First-principles data

[HISS] LaSiO (space group C2/m), using the GdSiO cell parameters: calculated bandgap = 1.03 eV
[r²SCAN] Mo4Ag3 (space group Fmmm): a = 3.217 angstrom, b-axis length = 4.236 angstrom, lattice parameter c = 33.20 angstrom, density ρ = 10.38 g/cm³, mean nearest-neighbor separation = 2.660 angstrom
[rVV10] CoPtBr6 (space group C2/m), in the ferromagnetic phase: formation energy per atom = -0.55 eV per atom
[SevenNet-l3i5 (machine-learned potential)] PtPdGeSi (space group Pm): minimum optical phonon frequency ω_min at the Γ point (imaginary modes negative) = 35.27 1/cm
[r²SCAN] Sr3Ru2S7 (space group I4/mmm): density ρ = 4.418 g/cm³, mean nearest-neighbor separation = 2.550 angstrom, a = 4.481 angstrom, lattice parameter c = 25.80 angstrom, mean distance between the S site and its first-shell neighbors = 2.414 angstrom
[PET-OMat-S (machine-learned potential)] CaYLi2Pb2 (space group P-3m1): bulk modulus B_0 = 36 GPa
[HSE] CdZn4Se3Te2 (space group Cm), +0.8% biaxial strain in the (001) plane: longest Se–X distance (X = first-shell neighbor) = 2.645 angstrom, relative change in the (001) interplanar spacing = -0.790 %
[r²SCAN] U2RuC2 (space group I4/mmm): density of states N(E) averaged over approximately E_F ± 0.2 eV = 0.735 states/eV per atom, spin polarisation near the Fermi level = 57.42 %, largest on-site spin moment = 0.914 μ_B
[EAM (force field)] PtNi7 (space group P-6m2): V/N = 11.1 Å3/atom
[HSE] Cs2ThCl6 (space group Fm-3m): V/N = 37.1 Å3/atom [expt.: Cs2ThCl6 (P-3m1): volume 33.68 Å³/atom (diffraction)]
[SevenNet-0 (machine-learned potential)] Li3BiO4 (space group I-43m), using the Li3NbO4 cell parameters: bulk modulus B_0 = 109 GPa
[r²SCAN+rVV10] VPt4S6Se4 (space group P3m1): net magnetic moment μ = 0.08 μB per atom